Simulation summary

Within r2SCAN, a (101)-oriented surface of yttrium aluminum oxide Y5Al2O2 (Imma) is found to have a surface energy of 1.06 J/m^2.
Within PBEsol, a (211)-oriented surface of Sc-Ni compound ScNi (Pm-3m) (spin-paired calculation) is found to have a surface energy of 1.65 J/m^2.
Within r2SCAN, Al5Sb3Te3 (Cm) is found to have a maximum thickness-mode coupling k_t² for longitudinal bulk acoustic waves of 0.2 %, a highest longitudinal piezoelectric charge constant of 1.4 pC/N, a piezoelectric coefficient e33 along the direction of its maximum of 0.12 C/m², a largest thin-film transverse piezoelectric coefficient e31,f of 0.04 C/m², a g33,max of 14.8 mV m/N and a maximum piezoelectric energy-harvesting FOM (e31,f)²/(ε_0ε_r) of 0.0 GPa.
Within r2SCAN, MoOF3 (molybdenum oxytrifluoride) (P21/c) (remark: the magnetic order is undecided) is found to have a magnetic moment of 0.20 μ_B/atom.
Within DD-RSH-CAM with spin-orbit coupling, the magnesium cadmium telluride Mg3CdTe4 (P-43m) is found to have a computed excess of the smallest direct bandgap over the fundamental bandgap at the DD-RSH-CAM level of 0.00 eV.
the iron titanium silicide Fe2TiSi (Fm-3m) was studied in DD-r2SCANH, where its smallest vertical gap relative to the band gap Eg, both from DD-r2SCANH equals 0.04 eV.
Within r2SCAN, Sr3In2P4 (Pnnm) is found to have a formation energy of -1.02 eV per atom.
Within r2SCAN, a (10-12)-oriented surface of strontium zinc germanide SrZnGe (P-6m2) is found to have a surface energy of 0.90 J/m^2.
Within r2SCAN+rVV10, the calcium cadmium selenide CaCd3Se4 (I-42m) is found to have a shear modulus of elasticity of 10 GPa and a Young's modulus of elasticity of 27 GPa.
Ag2HgGeTe4 (I-4) (temperature: 300) was studied in HSE06, where its phonon thermal conductivity in the direction of highest conductivity at room temperature from HSE06 Boltzmann transport calculations equals 0.79 W/(m K), its κL,avg (300 K, isotopically pure, BTE, HSE06) equals 0.79 W/(m K), its proportion of heat-carrying phonon scattering due to 4-phonon interactions at room temperature (Peierls-Boltzmann equation, HSE06 hybrid functional) equals 26.4 %, its mean free path above which phonons carry half of the heat at room temperature (Boltzmann transport, HSE06) equals 57.6 nm, its BTE-calculated a-axis lattice thermal conductivity κL at room temperature at the HSE06 level equals 0.79 W/(m K) and its κ_lat along the b axis at room temperature from the phonon Boltzmann equation in HSE06 equals 0.79 W/(m K).
Within r2SCAN, the nickel copper silicide Ni2CuSi4 (R-3m) is found to have a volume per atom of 13.1 Å³ per atom.
the potassium cadmium arsenide K4CdAs2 (R-3m) was studied in r2SCAN with the gap of HSE06, with independent particles, where its extinction coefficient κ of the film at a wavelength of 193 nm equals 1.46 and its 193 nm refractive index (RI) of the film equals 1.03.
HfTiO4 (hafnium titanate) (P21212) (temperature: 300) was studied in HSE06, where its component of the lattice thermal conductivity tensor along c at room temperature (DFT-HSE06, BTE) equals 2.95 W/(m K).
the yttrium scandium gallium sulfide Y9Sc2Ga3S21 (R3) (temperature: 300) was studied in r2SCAN, where its lattice thermal conductivity along [001] at room temperature obtained by solving the BTE with r2SCAN force constants equals 1.87 W/(m K).
Within r2SCAN, the strontium platinum silicide Sr2Pt3Si5 (Ibam) is found to have a density ρ of 8.26 g/cm³, an E_compound − E_competing phases of -2 meV per atom, an atomisation energy per atom of 5.24 eV per atom and a density of states at the Fermi energy of 0.28 per eV per atom.
the cadmium zinc sulfide Cd4ZnS5 (Cmc21) was studied in r2SCAN, where its computed smallest direct gap equals 1.79 eV.
Within r2SCAN+U, T′-praseodymium cuprate is found to have a K0 of 145 GPa. As measured, Pr2CuO4 (I4/mmm) has a bulk modulus of 160 GPa (powder, 300 K, X-ray diffraction under pressure).
Within Boltzmann equation in the hybrid HSE06, the magnesium zirconium nitride MgZrN2 (P3m1) is found to have a relative coherence contribution to the lattice thermal conductivity at room temperature (BTE, HSE06) of 0.80 %, a ratio of maximum to minimum directional lattice thermal conductivity at room temperature from the Boltzmann transport equation with HSE06 of 1.28, a κL along the lowest-κ direction at room temperature (HSE06, BTE) of 18.91 W/(m K), an average fractional linewidth Γ/ω at room temperature from the HSE06 phonon BTE of 1.37 % and an average lattice thermal conductivity at room temperature (HSE06) of 22.5 W/(m K).
zinc-blende CdTe (F-43m) was studied in HSEsol, where its clamped-ion dielectric permittivity ε(∞) equals 7.21, its wavenumber of the lowest optical phonon at the Γ point equals 144 cm^-1 and its maximum zone-center phonon frequency with LO-TO splitting equals 169 cm^-1. In the lab, it shows an electronic permittivity of 7.1 (zincblende, 300 K).
In2SbAs (I-42d) was studied in r2SCAN+rVV10 (remark: without scattering by electrons), where its κ_lat along the a axis at room temperature from the phonon Boltzmann equation in r2SCAN equals 12.75 W/(m K), its κ_lat,b (300 K, BTE, r2SCAN) equals 12.75 W/(m K), its lattice thermal conductivity along [001] at room temperature obtained by solving the BTE with r2SCAN force constants equals 12.14 W/(m K), its r2SCAN-BTE orientationally averaged lattice thermal conductivity at room temperature in the isotopically pure limit equals 12.57 W/(m K) and its lattice thermal conductivity along the most conductive direction at room temperature (BTE, r2SCAN) equals 12.75 W/(m K).
Sn2O3 (tin sesquioxide) (R-3) was studied in r2SCAN+rVV10, where its density ρ equals 5.64 g/cm³, its E_compound − E_competing phases equals 85 meV per atom and its atomisation energy per atom equals 4.77 eV per atom.
Within G₀W₀@r2SCAN, Ca2InN (Cmcm) is found to have a hot-electron lifetime at 2 eV (G0W0) of 10.8 fs, an electron IMFP at 2 eV (G0W0) of 4.5 nm, an electron IMFP at 5 eV (G0W0) of 0.9 nm, a hot-hole lifetime at 2 eV (G0W0) of 2.0 fs and an inelastic scattering length of holes at 2 eV in the G0W0 approximation of 0.58 nm.
the strontium rhodium phosphide SrRh2P2 (I4/mmm) was studied in Meep, on r2SCAN, where its extinction ratio of the wire-grid polarizer at 365 nm equals 21.6 dB and its wire-grid pass-axis transmission (365 nm) equals 66 %.
Within HSEsol, sulvanite-type Cu3TaSe4 (P-43m) is found to have a static k value of 6.2.